Crystal & Space group & Case & Functional & Remark & Volume [Å³/atom] & measured \\
\hline
Ti2S3Se & C2/m & - & r2SCAN+D3(BJ) & - & 19.8 & - \\
HfZrGe$_2$O$_8$ & I-4m2 & +1.6% biaxial strain in the (100) plane & DFT (r2SCAN) & - & 12.0 & - \\
magnesium mercury telluride MgHgTe$_2$ & P-4m2 & - & PET-OMat-S+D3(BJ) (machine-learned potential) & - & 34.0 & - \\
Nb (niobium) & Fd-3m & - & PET-MAD-S 1.6 (machine-learned potential) & - & 18.6 & Nb (Im-3m): volume 17.98 Å³/atom (diffraction) \\
TeSe$_2$ & C2 & - & DFT (LDA) & doubtful: it relaxed to a cell whose proportions differ from the given one's by over 8% & 25.4 & - \\
CaIr2C2 & Fddd & - & MACE-MPA-0 (machine-learned potential) & - & 14.1 & - \\
PoO$_2$ (polonium dioxide) & Fm-3m & - & LDA+SOC & - & 13.3 & volume 14.93 Å³/atom (diffraction) \\
lithium bismuth antimonide Li$_6$BiSb & P4/mmm & - & MACE-MPA-0 (machine-learned potential) & - & 18.3 & - \\
NaCl (sodium chloride) & P4$_2$/mnm & - & hybrid DFT (HSE06) & - & 31.3 & NaCl (Fm-3m): volume 22.42 Å³/atom (295 K, diffraction) \\
SiGe4C & P3m1 & at 3 GPa & DFT (LDA) & - & 17.4 & - \\
RuPSe & P21/c & - & hybrid DFT (HSE06) & - & 16.0 & - \\
lithium scandium lead oxide LiScPb$_2$O$_6$ & R3 & -0.8% uniaxial strain along [11-20] & r2SCAN+rVV10 & - & 12.4 & - \\
Tl$_2$SnSTe$_2$ & P3m1 & - & DFT (PBEsol) & - & 28.6 & - \\
BaMg2Se2S & Imm2 & - & DFT (r2SCAN) & - & 25.3 & - \\
Rb2SO2F4 & I4/mmm & - & MS-PBEl & - & 18.4 & - \\
Cu$_2$CdSnSe$_3$Te & Cm & -1% biaxial strain in the (010) plane & BEEF-vdW & - & 27.2 & - \\